Computed values

LiZr2Sb3 [P-4m2, no. 115] was studied in r2SCAN, where its magnetization M equals 0.00 Bohr magnetons per atom.
AgBO2 [P2_1/c, no. 14] was studied in r2SCAN+rVV10, where its shear modulus equals 29 GPa and its modulus of elasticity equals 75 GPa.
Within PBE, Bi2GeO5 [Cmc2_1, no. 36] is found to have a magnetization M of 0.00 Bohr magnetons per atom.
Cs2CuF6 [I4/mmm] was studied in r2SCAN+rVV10, where its mass per unit volume equals 4.31 g cm⁻³ and its cohesive energy (E_coh) equals 3.49 eV per atom.
Li2YbO2 [P-3m1, no. 164] was studied in r2SCAN, where its atomic volume equals 10.5 A^3/atom.
Within r2SCAN+rVV10, K2OsI6 [P4/mnc] is found to have a computed VBM–CBM gap of 0.38 eV.
Within r2SCAN, Ba6GeN3 [P6_3/m, no. 176] is found to have an atomic volume of 33.6 A^3/atom.
Within PBE, CsSrBr3 [Pnma, no. 62] is found to have a mass per unit volume of 3.71 g cm⁻³, an energy relative to competing phases of 7 meV/atom and a cohesive energy (E_coh) of 3.33 eV per atom.
Within r2SCAN, Ca2Co4GaP3 [P4mm, no. 99] is found to have a shear modulus of 80 GPa and a modulus of elasticity of 189 GPa.
half-Heusler NbRuSb was studied in HSE06, where its computed VBM–CBM gap equals 1.01 eV.
K2Ba3S6 [Pmm2, no. 25] (start: HSE06) was studied in GW (G0W0 from HSE06), where its computed VBM–CBM gap equals 3.63 eV.
Within PBE, NiMnWO6 [P-31c] is found to have a largest atomic magnetic moment of 2.26 Bohr magnetons, a magnetisation μ0M of 0.12 T and a magnetic energy difference ΔE = E_other − EFM (lowest-energy other order) of -112.1 meV per magnetic atom.
Zr2Be2Te [R-3m] was studied in rev-vdW-DF2, where its magnetization M equals 0.00 Bohr magnetons per atom.
ordered Cs0.5Rb0.5Si [C2/c, no. 15] was studied in HSE06, where its computed VBM–CBM gap equals 1.83 eV.
LuUO4 [P4/mbm, no. 127] (gap: HSE06, wavelength: 589, thickness: 500) was studied in r2SCAN with independent particles and HSE06's gap, where absorption reaches 1 per μm (remark: by direct transitions alone, 0.16 eV above the indirect gap), where its photon energy at α = 1 × 10⁴ cm⁻¹ equals 3.20 eV.
Within r2SCAN, Pb2BiSbO6 [R-3] is found to have an atomic volume of 15.2 A^3/atom.
Within r2SCAN, CaEuAs [I4/mmm, no. 139] is found to have an atomic volume of 28.3 A^3/atom.
BrCl [P-1, no. 2] was studied in HSE06, where its computed VBM–CBM gap equals 1.44 eV.
Within r2SCAN, Tl2Cd2Te3 [Cmc2_1, no. 36] is found to have an atomic volume of 35.2 A^3/atom.
MgBeO2 [Pna2_1, no. 33] was studied in r2SCAN, where its mass per unit volume equals 3.00 g cm⁻³, its energy relative to competing phases equals 103 meV/atom and its cohesive energy (E_coh) equals 5.67 eV per atom.
Within PBE0, perovskite KNiF3 [Pm-3m, no. 221] is found to have a largest atomic magnetic moment of 1.75 Bohr magnetons, a magnetisation μ0M of 0.00 T and a magnetic energy difference ΔE = E_other − EFM (lowest-energy other order) of -67 meV per magnetic atom. Measurements on it find an ordered moment of 2.2 μB (perovskite, for Ni).
Within r2SCAN, EuBeF4 [I41/a] is found to have a computed smallest direct band-gap energy Eg,dir of 1.53 eV.
Within r2SCAN, CuMn2O4H [C2/m, no. 12] is found to have a largest atomic magnetic moment of 3.25 Bohr magnetons, a magnetisation μ0M of 0.00 T and a magnetic energy difference ΔE = E_other − EFM (lowest-energy other order) of -55 meV per magnetic atom.
Within r2SCAN, TlInS2 [I-4m2, no. 119] is found to have a formation energy of -0.67 eV per atom.
Within r2SCAN+rVV10, Cu3MgS4 [P-4m2, no. 115] is found to have a magnetization M of 0.00 Bohr magnetons per atom.
Ag2Se [P4/nmm, no. 129] was studied in r2SCAN+D4, where its atomic volume equals 23.5 A^3/atom. When Ag2Se (P212121) is measured, the volume is 19.80 Å³/atom (diffraction).
Within r2SCAN, Be2(SO4)F2 [Fdd2, no. 43] is found to have a mass per unit volume of 2.38 g cm⁻³, an energy relative to competing phases of 3 meV/atom and a cohesive energy (E_coh) of 5.11 eV per atom.
B-type Nd2O3 [C2/m] was studied in PBEsol (remark: 4f moments left out), where its magnetization M equals 0.00 Bohr magnetons per atom.
Within PBE, LiNi2P2 [I4/mmm] is found to have a computed VBM–CBM gap of 0.00 eV.
PdO2 [Pbcn, no. 60] was studied in PBE, where its magnetization M equals 0.00 Bohr magnetons per atom.
VMo2P3 [P-6m2, no. 187] was studied in r2SCAN, where its compression modulus equals 213 GPa.
Within a learned potential, Mn7O8 [Fm-3m] is found to have an energy of the lowest competing structure found in a search relative to this crystal (both relaxed with a machine-learning potential, not DFT) of 9 meV/atom.